Computed values

When Ti4Co7Ge6 (Im-3m, cubic) is calculated with LDA (remark: doubtful), the density of states within about 0.4 eV of the Fermi level is 0.595 states/eV per atom. When CuAu-type NiPt is calculated with GGA-PBE, the density of states within about 0.4 eV of the Fermi level is 1.446 states/eV per atom, the spin polarisation near the Fermi level is -43.43 %, the largest spin moment on one atom is 0.747 μB, the Drude plasma energy (mean over directions) is 6.914 eV, the Drude plasma energy (in the basal plane) is 7.066 eV and the Drude plasma energy (along c) is 6.599 eV. Experimentally, Ni0.5Pt0.5 (alloy, Fm-3m) has an ordered moment of 0.28 μB (for Ni, magnetic diffuse neutron scattering). When the neutral point defect v_C in Ti2NbCN2 (P3m1, trigonal) (calculated in a cell of 24 atoms) is calculated with WC, the density of states within about 0.4 eV of the Fermi level is 0.435 states/eV per atom. We ran r²SCAN on the point defect Li_Mg in half-Heusler MgCuSn (1/8 substitution) and found that its density of states within about 0.4 eV of the Fermi level is 0.337 states/eV per atom. We ran GGA-PBE on ordered ZrAs1.25P0.75 (Pm, monoclinic) and found that its density of states within about 0.4 eV of the Fermi level is 0.179 states/eV per atom. We ran GGA-PBE on the neutral point defect v_Pd in PtPdGeSi (Pmc21, orthorhombic) (calculated in a cell of 32 atoms) and found that its density of states within about 0.4 eV of the Fermi level is 0.286 states/eV per atom. When the point defect Au_Ir in TaIrSi (Pnma, orthorhombic) (1/8 substitution) is calculated with GGA-PBEsol, the density of states within about 0.4 eV of the Fermi level is 0.366 states/eV per atom. We ran GGA-PBE on the neutral point defect Au_Cu in L10 AuCu (P4/mmm, tetragonal) (calculated in a cell of 32 atoms) and found that its density of states within about 0.4 eV of the Fermi level is 0.299 states/eV per atom. We ran GGA-PBEsol on ordered AuAl0.5Ga1.5 (Pn-3m, cubic) and found that its density of states within about 0.4 eV of the Fermi level is 0.314 states/eV per atom and its energy of mixing from AuAl2 and AuGa2 in the Fm-3m structure is 12.95 meV/atom. We ran GGA-PBEsol on Ga substituting for Ge in Pd4Al3Ge (R3) (1 in 4) (remark: doubtful) and found that its density of states within about 0.4 eV of the Fermi level is 0.172 states/eV per atom. When Pb substituting for W in Ta2WMoN4 (P-6m2) (1 in 4) is calculated with GGA-PBE, the density of states within about 0.4 eV of the Fermi level is 0.396 states/eV per atom. We ran WC on ordered W0.5Mo0.5Al5 (P312, trigonal) and found that its density of states within about 0.4 eV of the Fermi level is 0.194 states/eV per atom.